We ran HSE12 on cubic NSc6Sn2 (Fm-3m, no. 225) (remark: without LO-TO splitting) and found that its highest Γ-point phonon frequency is 444 1/cm.

We ran r2SCAN0 on rhombohedral gallium monosulfide (GaS) (R3m, no. 160) (-1.5% isotropic strain within the (0001) plane) and found that its calculated energy band gap is 3.3 eV. Measurements on GaS (3-layer polytype, R3m) find a band gap of 2.53 eV (nanostructure, optical).

When tetragonal AlBaMgSn2 (I-4m2, no. 119) (+1.5% shear, axes [001] and [100]) is calculated with DFT-HSE06, the average DOS within approximately ±0.2 eV of the Fermi level is 0.387 states/eV per atom, the energy relative to the unstrained structure is 0.390 meV/atom and the shear stress is 0.284 GPa.

We ran DFT-PBEsol on pyrochlore Lu2V2O7 (Fd-3m) (-2.4% uniaxial strain along [110]) and found that its average DOS within approximately ±0.4 eV of the Fermi level is 0.473 states/eV per atom, its spin polarisation of the electronic states near the Fermi level is 97.54 %, its maximum spin magnetic moment on a single atom is 0.898 μB, its energy relative to the unstrained structure is 4.667 meV/atom and its σ (uniaxial, tension positive) is -5.917 GPa. In the lab, unstrained Lu2V2O7 (Fd-3m) shows an ordered moment of 0.95 μB (powder, for V, 5 K, SQUID saturation moment per V).

We ran r2SCAN+D4 on tetragonal Au2GaLuS4 (I-4, no. 82) (remark: doubtful) and found that its average high-frequency dielectric constant is 7.411 and its polarization-averaged long-wavelength refractive index is 2.722.

We ran DFT-HSE06 on InGaAl2P4 (Amm2) and found that its calculated energy band gap is 2.1 eV.

When tetragonal GaMoTa (I4mm, no. 107) is calculated with DFT-r2SCAN, the electrical resistivity at 300 K is 46 μΩ-cm.

We ran DFT-r2SCAN on trigonal MoO6RbSe (P312, no. 149) (uniaxially strained by +3% along [11-20]) and found that its mean atomic volume is 16 Å3/atom.

We ran DFT-r2SCAN on tetragonal Ag2AlInSe4 (I-4, no. 82) and found that its enthalpy of formation is -0.6 eV/atom.

We ran PET-OMAD-S (machine-learned potential) on cubic Cu4MgPt (F-43m, no. 216) and found that its longitudinal sound speed in the polycrystalline material is 4.704 km/s, its transverse wave speed cT in a polycrystalline solid is 2.392 km/s and its elastic Debye temperature θD is 340.6 K.

When rhombohedral AsBiIrLiO6 (R3, no. 146) is calculated with DFT (LDA), the electron effective mass m* is 1.13 m_0.

We ran Stillinger-Weber (force field) on rhombohedral zinc monosulfide (ZnS) (R3m, no. 160) (+3% isotropic strain within the (0001) plane) and found that its mean atomic volume is 20 Å3/atom. In the lab, unstrained ZnS (P63mc) shows a volume of 19.81 Å³/atom (diffraction).